DFT results

ZrMo5Ge2 (space group P-4m2) by MACE-MPA-0 (machine-learned potential) => lowest zone-centre optic mode frequency (negative when imaginary) 104.0 cm^-1
MgSO₄ (space group I4̄, tetragonal), under uniaxial strain of +1% in the [001] direction by r2SCAN meta-GGA => ΔE vs. the undeformed cell 0.049 meV atom⁻¹, uniaxial stress σ (positive in tension) 0.174 GPa
ordered Zr₀.₅Ti₀.₅NbN (space group Pm, monoclinic) by rSCAN => calculated band gap Eg 0.00 eV
AuIrS₂ (space group R3̄m, rhombohedral) by MGGAC => electron band mass 0.44 m0
Ta₂NiIrPt₂Zn₂ (space group C222, orthorhombic), (001) biaxial strain, ε = +1.6% by DFT-LDA => V/N 14.4 Å^3/atom
kesterite Cu₂ZnSnSe₄ (space group I4̄, tetragonal) by r2SCAN meta-GGA => lowest zone-centre optic mode frequency (negative when imaginary) 60.96 cm^-1, average lattice thermal conductivity at 300 K 7.069 W m⁻¹ K⁻¹, basal-plane (⊥ c) lattice thermal conductivity at T = 300 K 6.926 W m⁻¹ K⁻¹, c-axis phonon thermal conductivity κph at T = 300 K 7.356 W m⁻¹ K⁻¹, orientation-averaged phonon thermal conductivity at 300 K for isotopically pure material 7.140 W m⁻¹ K⁻¹ [measured: thermal conductivity = 3.75 W/(m K) (at slightly above 300 K, on a pressed powder), thermal conductivity = 3.2 W/(m K)]
CuHfP2 (space group P4/nmm) by MS-B86bl => V/N 14.6 Å^3/atom
Ba₃OS₂ (space group P3̄m1, trigonal), under uniaxial strain of +1.6% in the [11̄00] direction by MACE-MPA-0 (machine-learned potential) (remark: without LO-TO splitting) => highest optical phonon frequency at Γ 296 cm^-1
ZrInAl₂ (space group I4̄m2, tetragonal) by HSE06 hybrid DFT => stiffness matrix element C13 45.57 GPa, stiffness matrix element C33 197.1 GPa, stiffness matrix element C44 83.05 GPa, Poisson's ratio (Hill) 0.191, longitudinal wave velocity of the polycrystalline aggregate 6.006 km s⁻¹, transverse acoustic velocity vT in polycrystalline form 3.711 km s⁻¹
YZr₃ (space group P6̄m2, hexagonal) by PET-OMat-S (machine-learned potential) => lowest zone-centre optic mode frequency (negative when imaginary) 66.20 cm^-1
Bi₃SbSi₂O₁₀ (space group P1, triclinic) by r2SCAN meta-GGA => electron band mass 0.49 m0
NbIrPb (space group F4̄3m, cubic) by r2SCAN meta-GGA => formation energy -0.30 eV atom⁻¹
BaAgSnSb (space group Cmcm) by MACE-MPA-0 (machine-learned potential) => VRH shear modulus G 15.61 GPa, E_Hill 41.27 GPa, Poisson's ratio (Hill) 0.322, longitudinal wave velocity of the polycrystalline aggregate 3.019 km s⁻¹, transverse acoustic velocity vT in polycrystalline form 1.546 km s⁻¹, θD from elastic constants 164.3 K
MgHgBeS₃ (space group Imm2, orthorhombic) by mTASK => calculated band gap Eg 2.93 eV
ordered Ge₀.₅Sn₀.₅ (space group Pmna, orthorhombic) by PET-OMAD-S (machine-learned potential) => V/N 28.3 Å^3/atom
La₂PdCuGe₂ (space group P6̄m2, hexagonal), at a pressure of 3 GPa by DFT (PBEsol) => V/N 21.2 Å^3/atom
Hf2ZrVN4 (space group P3m1) by MACE-MPA-0 (machine-learned potential) (remark: without LO-TO splitting) => highest optical phonon frequency at Γ 584 cm^-1
NiCoSe2 (space group R-3m) by PBEsol+SOC => total magnetic moment per atom 0.15 μ_B/atom
Ta₂Ru₂RhCo₃ (space group C2/m, monoclinic) by HISS+SOC => calculated band gap Eg 0.00 eV
ordered Mg₀.₄Zn₀.₆Se₀.₈Te₀.₂ (space group Imm2, orthorhombic), at a pressure of 4 GPa by TPSSh => calculated minimum vertical band gap 2.374 eV
Ag₇Cu (space group Fm3̄m, cubic) by SG4 => D(E) averaged from about 0.2 eV below to about 0.2 eV above EF 0.287 states/eV per atom
Al₇NP₆ (space group I4̄m2, tetragonal) by PET-OMAD-S (machine-learned potential) => formation energy -0.59 eV atom⁻¹
PtPd₂Cd (space group Cmmm, orthorhombic) by r2SCAN meta-GGA => D(E) averaged from about 0.4 eV below to about 0.4 eV above EF 0.767 states/eV per atom
A15 V₃Co by WC => V/N 12.1 Å^3/atom
In4GaPAs4 (space group R3m), +4.5% biaxial strain in the (0001) plane, other dimensions held by HISS => calculated minimum vertical band gap 0.452 eV, ΔE vs. the undeformed cell 50.41 meV atom⁻¹, half-trace of the in-plane stress tensor (compression negative) 6.159 GPa
Al₆N₅P (space group P31m, trigonal), (0001) biaxial strain, ε = -2.4% by r2SCAN meta-GGA => lowest zone-centre optic mode frequency (negative when imaginary) 205.9 cm^-1, average lattice thermal conductivity at 300 K 97.68 W m⁻¹ K⁻¹, basal-plane (⊥ c) lattice thermal conductivity at T = 300 K 95.93 W m⁻¹ K⁻¹, c-axis phonon thermal conductivity κph at T = 300 K 101.2 W m⁻¹ K⁻¹, orientation-averaged phonon thermal conductivity at 300 K for isotopically pure material 97.73 W m⁻¹ K⁻¹
Sc₄Au₃In (space group R3̄m, rhombohedral) by r2SCAN meta-GGA => lowest zone-centre optic mode frequency (negative when imaginary) 20.61 cm^-1
NbPd2 (space group Immm) by PET-OMat-S (machine-learned potential) => V/N 16.0 Å^3/atom
YLuNb2O8 (space group I-4) by WC => V/N 11.9 Å^3/atom
ordered In₀.₅Ga₀.₅S (space group R3m, rhombohedral) by r²SCAN+D3(BJ) => electron band mass 0.20 m0
Ir₂ZnSi (space group P4/mmm, tetragonal) by r2SCAN meta-GGA (remark: doubtful) => ⟨vF⟩ 6.512 10⁵ m/s, ρ0 × λ (∥ c) 8.335 10⁻¹⁶ Ω m²
Cs₂K₂OI₂ (space group I4/mmm, tetragonal) by DFT (PBEsol) => lowest zone-centre optic mode frequency (negative when imaginary) 32.11 cm^-1, average ε∞ 3.163, long-wavelength index of refraction (isotropic average) 1.778